Calculated properties

Calculations on high quartz (silica) (+0.5% uniaxial strain along [11-20]) with non-SCC DFTB (tight binding) yield a strain-induced change in total energy of 0.125 meV atom⁻¹ and an axial stress under uniaxial loading (tensile positive) of 0.624 GPa.
Calculations on SnGe2O6 in C222, No. 21 (at 8 GPa) with rigid-ion Morse (force field) yield an atomic volume of 12.6 Å3/atom.
With DFT-PBE, we obtain for Sn4SSe3 in Pm (+1% uniaxial strain along [001]) an electron effective mass m* of 0.15 m0.
Calculations on antiperovskite Y3InC (-2.4% biaxial strain in the (110) plane) with DFT-PBEsol yield a strain-induced change in total energy of 17.26 meV atom⁻¹ and an average in-plane normal stress (+ tensile, − compressive) of -4.905 GPa.
Calculations on Mn2Ni3Sb in P-3m1 with DFT-PBE yield a lattice parameter a of 4.212 Å and a unit-cell edge length c of 10.47 Å.
Calculations on intermetallic LiCdPdSn in F-43m, No. 216 with DFT-PBEsol yield a K_0 of 86 GPa.
With MACE-MPA-0 (machine-learned potential), we obtain for the copper indium aluminum oxide CuIn2Al3O8 in Cm, No. 8 (remark: without LO-TO splitting) a highest Γ-point phonon frequency of 710 cm⁻¹.
Calculations on intermetallic LaHg2 in P6/mmm, No. 191 (-3% biaxial strain in the (0001) plane, other dimensions held) with PET-OMat-S (machine-learned potential) yield a frequency of the lowest Γ-point optical mode (negative values denote imaginary frequencies) of 38.05 cm⁻¹.
Calculations on ilmenite silver antimonate in R-3, No. 148 with hybrid DFT (HSE06) (remark: doubtful: the step to a band edge, which was taken from another method's bands, may not hold here) yield a calculated direct band gap of 1.623 eV. In experiments on AgSbO3 (Fd-3m), the band gap is 2.3 eV (powder, spectroscopic ellipsometry).
Calculations on sodium niobate (NaNbO3) in R3c, No. 161 with MACE-MPA-0 (machine-learned potential) yield a G_H of 40.14 GPa, an E_Hill of 105.8 GPa, a ΔE relative to R-3 of 7.54 meV atom⁻¹, a VRH Poisson's ratio of 0.319, a longitudinal sound speed in the polycrystalline material of 5.907 km s⁻¹ and a v_t (polycrystal) of 3.049 km s⁻¹.
Calculations on the tungsten molybdenum rhenium sulfide W2MoReS8 in P-6m2, No. 187 with DFT (r2SCAN) yield a DOS within ~0.4 eV of E_F of 0.242 states/eV per atom.
Calculations on MgZnTe2 in R-3m with DFT (r2SCAN) yield an atomic volume of 25.0 Å3/atom.
With DFT (r2SCAN), we obtain for fluorite strontium chloride in Fm-3m, No. 225 (on the lattice of BaCl2) a calculated direct band gap of 5.820 eV. In the lab, unstrained SrCl2 (Fm-3m) shows a band gap of 7.5 eV (Cl K and L2).
With DFT (r2SCAN), we obtain for intermetallic Cd2Bi in P6/mmm, No. 191 (remark: doubtful) a DOS within ~0.2 eV of E_F of 0.438 states/eV per atom and a Fermi velocity averaged over the Fermi surface of 9.895 10⁵ m/s.
Calculations on NaBiF2I2 in P4mm, No. 99 with SevenNet-l3i5 (machine-learned potential) (remark: doubtful: it relaxed to a cell whose proportions differ from the given one's by over 8%) yield an atomic volume of 27.8 Å3/atom.
With PET-OMAD-S (machine-learned potential), we obtain for ordered CdS0.5Te0.5 in P3m1, No. 156 a G_H of 11.96 GPa, an E_Hill of 33.10 GPa, an elastic tensor component C11 of 65.65 GPa, an elastic tensor component C12 of 39.42 GPa, an elastic tensor component C13 of 34.32 GPa and an elastic tensor component C33 of 79.65 GPa.
Calculations on alpha-manganese telluride in P63/mmc, No. 194 (-1% biaxial strain in the (0001) plane) with SCAN yield a highest spin moment of any atom of 4.144 Bohr magnetons. As measured, unstrained MnTe (NiAs type, P63/mmc) has an ordered moment of 5 μB (for Mn).
Calculations on the titanium tin sulfide TiSnS4 in Imma, No. 74 (+1% uniaxial strain along [001]) with DFT-PBE yield a strain-induced change in total energy of 0.250 meV atom⁻¹ and an axial stress under uniaxial loading (tensile positive) of 0.432 GPa.
With DFT-PBEsol, we obtain for Si2CO6 in C2, No. 5 a frequency of the lowest Γ-point optical mode (negative values denote imaginary frequencies) of 128.0 cm⁻¹.
With PET-MAD-S 1.6 (machine-learned potential), we obtain for AlBN2 in Cm (-0.8% biaxial strain in the (100) plane) an atomic volume of 8.8 Å3/atom.
Calculations on dyscrasite (Ag3Sb) in Pmm2, No. 25 (+2% uniaxial strain along [001], other dimensions held) with DFT (r2SCAN) yield an avg. NN distance r_NN of 2.931 Å, a shortest Ag–neighbor distance in the first coordination shell of 2.903 Å and a maximum distance from Ag to its first-shell neighbors of 3.284 Å.
With DFT-PBEsol, we obtain for ordered Cd0.5Zn0.5S in P3m1, No. 156 a static ε_r of 9.4.
With DFT-PBEsol, we obtain for Nb2CN in P3m1, No. 156 a lattice parameter a of 3.266 Å, a unit-cell edge length c of 5.777 Å, a ρ of 6.590 g/cc, an avg. NN distance r_NN of 2.018 Å, a shortest Nb–neighbor distance in the first coordination shell of 2.016 Å and a maximum distance from Nb to its first-shell neighbors of 2.078 Å.
Calculations on the calcium nickel arsenide CaNi2As2 in I4/mmm, No. 139 with LAK yield a calculated band gap of 0.00 eV. When it is measured, the band gap is 0 eV (a metal, no gap).
Calculations on Ge4WPbO8 in P2/m, No. 10 (on the lattice of Ge4WSnO8) with DFT-PBEsol yield a calculated band gap of 0.00 eV.
With AM05, we obtain for PbSnSeTe in P4/mmm, No. 123 (+3% uniaxial strain along [100]) a calculated band gap of 0.00 eV.
With DFT-PBEsol, we obtain for copper(I) bromide (CuBr) in P63mc, No. 186 a ρ of 5.457 g/cc, an avg. NN distance r_NN of 2.414 Å, a lattice parameter a of 3.939 Å, a unit-cell edge length c of 6.499 Å and a smallest separation between any copper atom and another atom of 2.414 Å. Experiment gives it a = 4.06, c = 6.66 Å (wurtzite, 298 K). Experiment gives CuBr (F-43m) a density of 5 g/cm³.
With DFT-PBEsol, we obtain for GaVC2 in P63mc a formation energy per atom of 0.44 eV atom⁻¹.
Calculations on ordered In0.5GaAl0.5O3 in R3, No. 146 (+3% biaxial strain in the (0001) plane, other dimensions held) with HSE06@PBE yield a calculated band gap of 3.38 eV.
Calculations on intermetallic Ni3Al4 in C2/m, No. 12 (on the lattice of Ni3Sn4) with DFT (LDA) yield a DOS within ~0.2 eV of E_F of 0.503 states/eV per atom.
Calculations on ordered W0.5Mo0.5Te2 in Pm, No. 6 with DFT (LDA) yield a DOS within ~0.4 eV of E_F of 0.341 states/eV per atom.
Calculations on ordered In0.5Ga0.5As in P3m1, No. 156 (+1.5% biaxial strain in the (11-20) plane, other dimensions held) with DFT-PBEsol (remark: without LO-TO splitting) yield a highest Γ-point phonon frequency of 238 cm⁻¹.